Simulation summary

Compound  Symmetry  System  Method  Remark  Atomic volume [Å^3/atom]  lab value
Cu<sub>2</sub>Ni<sub>4</sub>Sr<sub>2</sub>P<sub>5</sub>  #139  -  PBE  -  15  -
Fe2S3  R-3c  -  CHGNet 0.3.0 (machine-learned potential)  -  14  -
Hf<sub>3</sub>La<sub>2</sub>K<sub>2</sub>O<sub>10</sub>  #139  -  PBE  -  15  -
Ge<sub>3</sub>C  #156  at p = 12 GPa  PBE  -  16  -
antifluorite SnMg<sub>2</sub>  #225  -  r2SCAN  -  26  volume 25.80 Å³/atom (diffraction)
hexagonal ZnTe  #186  -  PBEsol  -  28  volume 27.59 Å³/atom (diffraction)
orthorhombic CsPbBr3  Pnma  -  PBE  -  42  volume 39.66 Å³/atom (293 K, diffraction)
In<sub>2</sub>ScYN<sub>4</sub>  #69  uniaxial strain ∥ [010]: +3%  vdW-DF  -  14  -
ordered Sn<sub>0.25</sub>Ge<sub>0.75</sub>S<sub>0.25</sub>Se<sub>0.75</sub>  #25  -  PBEsol  -  22  -
GaAlSbBi  #25  -  PBE  -  32  -
Mo<sub>2</sub>NbN<sub>3</sub>  #187  +0.5% biaxial strain parallel to (10-10)  r2SCAN  -  10  -
ordered TiW<sub>0.5</sub>Mo<sub>0.5</sub>Si<sub>2</sub>  #25  +3% biaxial strain parallel to (001)  MACE-MPA-0 (machine-learned potential)  doubtful: it relaxed to a cell whose proportions differ from the given one's by over 8%  15  -
GePb3  P-4m2  at 1 GPa  PBE  -  37  -
Na<sub>6</sub>CSe  #187  -  AM05  -  23  -
ordered HgSe<sub>0.75</sub>S<sub>0.25</sub>  #215  -2.4% biaxial strain parallel to (001)  Stillinger-Weber (force field)  -  27  -
ordered Mg<sub>0.5</sub>Zn<sub>0.5</sub>O  #115  -3% biaxial strain parallel to (001)  r2SCAN  -  12  -
Ni<sub>2</sub>CeB<sub>2</sub>C  #139  -  PET-OMat-S (machine-learned potential)  -  11  -
WTiS3Se  P3m1  at 4.5 GPa  rev-vdW-DF2  -  18  -
3R-CuYO<sub>2</sub>  -  uniaxial strain ∥ [0001]: +1%  SevenNet-0 (machine-learned potential)  -  16  -
ordered Sn<sub>0.25</sub>Ge<sub>0.75</sub>O<sub>2</sub>  #5  -  PBE  -  17  -
ordered W<sub>0.5</sub>Mo<sub>0.5</sub>S<sub>2</sub>  #12  at p = 3 GPa  PBE+D3(BJ)  -  17  -
GaIn5N6  Amm2  -  PBEsol  -  14  -
Co3Cu2  P3m1  -  PET-OMat-S (machine-learned potential)  -  11  -
NiPt<sub>3</sub>GeSi<sub>3</sub>  #6  -  r2SCAN  -  15  -
Ni<sub>3</sub>As  #194  -  SevenNet-l3i5 (machine-learned potential)  -  12  -
SnHfSrBaO<sub>6</sub>  #131  -  PET-MAD-S 1.6 (machine-learned potential)  -  14  -
RuHfSr<sub>2</sub>O<sub>6</sub>  #124  -  PBE  -  13  -
CuLiS  #216  -  PBEsol  -  14  -
TaNa<sub>2</sub>SbO<sub>6</sub>  #225  at p = 12 GPa  PET-MAD-S 1.6+D3(BJ) (machine-learned potential)  -  11  -
CeIr2P2  P4/nmm  -  MACE-MPA-0 (machine-learned potential)  -  17  -
MoTiSSe<sub>3</sub>  #156  -  LDA  -  19  -
Ta3NiAl2C  Fd-3m  -  PBE  -  14  -